Within r2SCAN, Lu2ZrN3 [P-3m1] is found to have a phonon-limited resistivity at 300 K of 21 μΩ cm.

ZrSn2S6 [C2/m] was studied in r2SCAN+D3(BJ) (remark: without LO-TO splitting), where its highest zone-center phonon frequency equals 341 cm-1.

Ta2W [I4/mmm] was studied in mBEEF, where its volume equals 17 Å³/atom.

RhAsSe [P2_13] (+1.5% biaxial strain in the (111) plane) was studied in HSE06, where its calculated smallest direct gap equals 1.892 eV.

HfRh2Co [P4/mmm] was studied in MACE-MPA-0 (machine-learned potential), where its shear modulus (Hill average) equals 81.49 GPa, its Young's modulus (Hill average) equals 213.3 GPa, its elastic constant C11 equals 245.6 GPa, its elastic constant C12 equals 135.4 GPa, its elastic constant C13 equals 163.7 GPa and its elastic constant C33 equals 262.5 GPa.

Bi2Se2Te [Immm] was studied in HSE06, where its calculated band gap equals 0.9 eV. As measured, Bi2Se2Te (alloy, R-3m) has a band gap of 0.25 eV (ARPES at 10-80 K).

InGaB2N4 [I-42m] was studied in LDA, where its calculated smallest direct gap equals 2.011 eV.

Within r2SCAN, MgLaNi2Ge2 [P-3m1] (on the lattice of MgLaNi2Si2) is found to have a resistivity times mean free path, ρλ (along c) of 17.89 10⁻¹⁶ Ω m².

Ti3Ru [Cmcm] was studied in r2SCAN, where its formation energy equals -0.4 eV/atom.

Within PET-OMat-S (machine-learned potential), NaCuF6 [R-3m] (at 1.5 GPa) is found to have a volume of 12 Å³/atom.

Within rSCAN, In3Sn [Pm-3m] is found to have a mean Fermi velocity of 10.08 10⁵ m/s.

Within r2SCAN, Zn2PdNi [P4/mmm] is found to have a volume of 13 Å³/atom.

Within LDA, Cd2Sn2S3Se [Cm] is found to have a calculated band gap of 0.9 eV.

Within vdW-DF-cx, MgTlO6Br [P312] is found to have a density of states within about 0.2 eV of the Fermi level of 0.538 states/eV per atom.

Within HSE06, NbRu5Al4 [P4/mmm] is found to have an elastic constant C33 of 411.1 GPa, an elastic constant C44 of 113.2 GPa, a Poisson's ratio (Hill average) of 0.269, a longitudinal speed of sound in a polycrystal of 6.832 km/s, a transverse speed of sound in a polycrystal of 3.841 km/s and an elastic Debye temperature of 531.8 K.

Hf2GaC [R-3m] was studied in PET-MAD-S 1.6 (machine-learned potential) (remark: without LO-TO splitting), where its highest zone-center phonon frequency equals 595 cm-1.

SiGe3C4 [P-43m] was studied in PBEsol, where its mean lattice thermal conductivity at 300 K equals 174.1 W/(m K).

SrLaAg2Ga2 [P-3m1] (+2.4% uniaxial strain along [11-20]) was studied in LDA (remark: doubtful), where its energy relative to the unstrained cell equals 2.040 meV/atom.

Within PBEsol, W2Nb [Cmmm] (on the lattice of W2Re) (remark: without LO-TO splitting) is found to have a highest zone-center phonon frequency of 288 cm-1.

GaGeIO6 [P312] (on the lattice of GaPbIO6) was studied in r2SCAN (remark: without LO-TO splitting), where its highest zone-center phonon frequency equals 649 cm-1.

Pb3CdSnS5 [R3m] (-0.5% uniaxial strain along [0001]) was studied in r2SCAN, where its volume equals 25 Å³/atom.

Within SevenNet-0 (machine-learned potential), V6RhPd [Pm-3] is found to have a volume of 14 Å³/atom.

Within r2SCAN, In4PAs3 [Pm] is found to have a bulk modulus of 60 GPa.

Ta2CrFe [Fm-3m] was studied in PET-OMat-S (machine-learned potential), where its lowest optical phonon at the zone centre (negative if imaginary) equals 162.5 cm⁻¹.